{"compound": "potassium metathiosilicate (K2SiS3)", "space_group": "C2/m", "method": "HSE06", "volume [Å³ per atom]": 28.0}
{"compound": "RuCrMo2N4", "space_group": "P3m1", "method": "r²SCAN", "volume [Å³ per atom]": 9.5}
{"compound": "CdSn4S2Te3", "space_group": "I4/mmm", "method": "HSE06", "volume [Å³ per atom]": 28.8}
{"compound": "RuNb5", "space_group": "P4/mmm", "system": "+2% biaxial strain in the (001) plane", "method": "MACE-MPA-0 (machine-learned potential)", "volume [Å³ per atom]": 17.8}
{"compound": "CuPt7", "space_group": "Fm-3m", "system": "-1% uniaxial strain along [111]", "method": "PET-OMAD-S (machine-learned potential)", "volume [Å³ per atom]": 14.5, "experiment": "unstrained CuPt7 (Fm-3m): volume = 14.77 Å³/atom (diffraction)"}
{"compound": "AgBaCl6", "space_group": "R-3m", "method": "PET-MAD-S 1.6 (machine-learned potential)", "volume [Å³ per atom]": 26.3}
{"compound": "YBa5C6", "space_group": "C2/m", "system": "-1.5% uniaxial strain along [010]", "method": "PBEsol", "volume [Å³ per atom]": 22.3}
{"compound": "Ag3Au4Mn2", "space_group": "C2/m", "method": "PET-OMat-S (machine-learned potential)", "volume [Å³ per atom]": 17.2}
{"compound": "Cu2SrSiS4", "space_group": "P-42c", "system": "at 1.5 GPa", "method": "HSE06", "volume [Å³ per atom]": 21.2}
{"compound": "Pt4MgCa", "space_group": "F-43m", "method": "SevenNet-0 (machine-learned potential)", "volume [Å³ per atom]": 18.3}
{"compound": "Ba2Sr2Se3Te", "space_group": "I4/mmm", "system": "at 2 GPa", "method": "PET-MAD-S 1.6+D3(BJ) (machine-learned potential)", "volume [Å³ per atom]": 33.4}
{"compound": "karrooite (magnesium dititanate)", "method": "PBEsol", "volume [Å³ per atom]": 11.3, "experiment": "volume = 11.37 Å³/atom (diffraction)"}